DFT-PBE run on (0 0 1)-oriented bronze-phase O2Ti surface, 18.8 Å thick (remark: doubtful: the k-points may have missed a band edge, or a crossing of bands) finished: IP = 7.07 eV; vs measured: O2Ti (P42/mnm): ionisation energy = 7.36 eV (single crystal, (001) face, photoelectron spectroscopy)